DFT-PBEsol run on Ni3AgAu2In6 (#148), (0001)-plane biaxial strain: +1.5% finished: calculated bandgap energy = 0.0 eV
SevenNet-0 (machine-learned potential) run on MoCo3 (#59) (remark: without LO-TO splitting) finished: highest phonon wavenumber at q = 0 (without LO–TO splitting) = 274 1/cm
r2SCAN+SOC run on L12 Fe3Pt, (111)-plane biaxial strain: -3% finished: D(E) averaged from about 0.2 eV below to about 0.2 eV above E_F = 0.769 states/eV per atom, maximum atom-resolved spin moment = 3.000 Bohr magnetons, largest magnitude of the atomic orbital moment μ_L = 0.085 Bohr magnetons; vs observed: unstrained Fe3Pt (Cu3Au type, Pm-3m): ordered moment = 2.7 μB (for Fe, 4.2 K, atomically ordered)
DFT-r2SCAN run on TiV2Co6Sn3 (#71) finished: longest Sn–X distance (X = first-shell neighbor) = 2.614 Å
DFT (LDA) run on Pb2ClF5 (#107) finished: mean atomic volume = 23 Å³ per atom
PET-MAD-S 1.6 (machine-learned potential) run on cubic ZrO2 (Fm-3m) finished: mean atomic volume = 11 Å³ per atom; vs observed: volume = 10.99 Å³/atom (diffraction)
AM05 run on Ta2CrIr (P4/mmm) finished: D(E) averaged from about 0.2 eV below to about 0.2 eV above E_F = 0.704 states/eV per atom, Fermi-surface average of v_F = 3.813 10⁵ m/s
DFT-r2SCAN run on Ni4N (#221) finished: E_f = 0.1 eV/atom
DFT-HSE06 run on TiAu4 (#87), [100] axis strained uniaxially by -0.75% finished: calculated bandgap energy = 0.0 eV
SevenNet-0 (machine-learned potential) run on Pb2HfGeN4 (#8) finished: mean atomic volume = 17 Å³ per atom
rVV10 run on VSTe (P3m1) finished: mean atomic volume = 23 Å³ per atom
CHGNet 0.3.0 (machine-learned potential) run on Li2PtH6 (Fm-3m), +3.6% biaxial strain in the (001) plane, other dimensions held finished: energy difference ΔE with respect to the unstrained lattice = 3.680 meV/atom, direction-averaged in-plane stress σ_ip (positive for tension) = 1.484 GPa
DFT-HSE06 run on SnGeAs2 (#122) finished: mean atomic volume = 25 Å³ per atom
DFT (LDA) run on Pb2CdS3 (#164) finished: elastic stiffness coefficient c13 = 56.13 GPa, elastic stiffness coefficient c33 = 101.2 GPa, elastic stiffness coefficient c44 = 38.41 GPa, isotropic Poisson ratio (VRH) = 0.316, longitudinal sound velocity v_l (polycrystalline) = 3.869 km s⁻¹, polycrystalline transverse sound velocity = 2.008 km s⁻¹
SevenNet-l3i5 (machine-learned potential) run on Rb2AcYS4 (#10) finished: polycrystalline shear modulus in the Voigt-Reuss-Hill approximation = 20.24 GPa, VRH-averaged elastic modulus E = 50.55 GPa, isotropic Poisson ratio (VRH) = 0.249, longitudinal sound velocity v_l (polycrystalline) = 3.807 km s⁻¹, polycrystalline transverse sound velocity = 2.202 km s⁻¹, Debye temperature from elastic wave velocities = 232.7 K
DFT-HSE06 run on TaRuCoMg (#216), in the TaRuCoZn lattice finished: calculated bandgap energy = 0.0 eV
DFT-r2SCAN run on Zr2ScFe3Pt6 (#12) finished: E_f = -0.8 eV/atom
DFT-r2SCAN run on Hf4RhZn (#123) finished: lowest zone-centre optic mode frequency (negative when imaginary) = 61.97 1/cm
PBEsol0+SOC run on PbHg2ZnS4 (I-42m), on the lattice of CdHg2ZnS4 finished: calculated bandgap energy = 2.1 eV
WC run on Ta3Ti2CN4 (#187), in the Ta3V2CN4 lattice finished: net magnetization = 0.0 μB/atom
WC run on zincblende AlN finished: mean atomic volume = 11 Å³ per atom; vs observed: AlN (P63mc): volume = 10.43 Å³/atom (diffraction)
BLYP run on zinc-blende BP (F-43m), -1% biaxial strain in the (110) plane finished: mean atomic volume = 12 Å³ per atom; vs observed: unstrained BP (F-43m): volume = 11.68 Å³/atom (diffraction)
HSE12s run on LaNiGe2 (#166) finished: lowest zone-centre optic mode frequency (negative when imaginary) = 121.4 1/cm
RS-DDH run on K2MgGeSe4 (I-42m), +3.6% biaxial strain in the (110) plane finished: calculated bandgap energy = 3.3 eV
DFT-HSE06 run on Cs2SeS2 (Cmc21) finished: E_f = -0.9 eV/atom
MS-B86bl run on A15 Cr3Pt finished: D(E) averaged from about 0.2 eV below to about 0.2 eV above E_F = 1.447 states/eV per atom
r2SCAN+SOC run on LaScSbTe (#160), in the LaYSbTe lattice finished: D(E) averaged from about 0.2 eV below to about 0.2 eV above E_F = 0.541 states/eV per atom, Fermi-surface average of v_F = 4.710 10⁵ m/s
DFT-HSE06 run on HfTi2SiO8 (#35), under 3 GPa finished: mean atomic volume = 10 Å³ per atom
MVS run on Ru4PtNi (#65) finished: D(E) averaged from about 0.2 eV below to about 0.2 eV above E_F = 0.969 states/eV per atom
vdW-DF-cx run on ZnTl2 (#140), in the ZnIn2 lattice finished: calculated bandgap energy = 0.0 eV
SevenNet-l3i5 (machine-learned potential) run on Ta3Nb5Mo4 (#139) finished: polycrystalline transverse sound velocity = 1.461 km s⁻¹, Debye temperature from elastic wave velocities = 191.1 K
OFR2 run on LaNiAs (#194) finished: mean atomic volume = 20 Å³ per atom